Task: estimate the r²SCAN result for AlGa3N4 [P3m1] (-1.5% uniaxial strain along [11-20]).
Answer: volume 11.0 Å³ per atom

Q: What does GGA-PBE give for Li2TaNbO6 [C2] (uniaxially strained by +0.5% along [010])?
A: The volume is 12.6 Å³ per atom.

Task: estimate the rev-vdW-DF2 result for Ge2VSbTe5 [P3m1] (biaxial ε_∥ = -2.25%, (0001) plane).
Answer: volume 27.1 Å³ per atom

Q: What does PET-OMat-S (machine-learned potential) give for HgZnSTe [R3m] (+0.5% uniaxial strain along [11-20])?
A: The volume is 28.1 Å³ per atom.

Q: What does DFT-LDA give for SnGe5N8 [R-3m]?
A: The volume is 10.3 Å³ per atom.

Task: estimate the DFT-LDA result for Ga2SeS [P63mc].
Answer: volume 22.2 Å³ per atom

Task: estimate the PET-OMat-S (machine-learned potential) result for ZrNb3 [Cmmm] (+2.4% biaxial strain in the (001) plane).
Answer: volume 19.7 Å³ per atom

Q: What does GGA-PBE give for In2Ga5AlN8 [P3m1] (biaxial ε_∥ = +1.6%, (0001) plane)?
A: The volume is 13.0 Å³ per atom.

Task: estimate the GGA-PBEsol result for InCuOTe [Pmm2].
Answer: volume 20.4 Å³ per atom

Q: What does AM05 give for Hf5TiN6 [P4/mmm] (uniaxially strained by -1% along [100])?
A: The volume is 11.1 Å³ per atom.

Experimentally, TiB2 (P6/mmm) at ambient pressure has a volume of 8.59 Å³/atom (diffraction).
Q: What does CHGNet 0.3.0 (machine-learned potential) give for AlB2-type TiB2 [P6/mmm] (pressurized to 4 GPa)?
A: The volume is 8.4 Å³ per atom.

Task: estimate the MACE-MPA-0 (machine-learned potential) result for Pb2NiWO6 [I4/m].
Answer: volume 13.1 Å³ per atom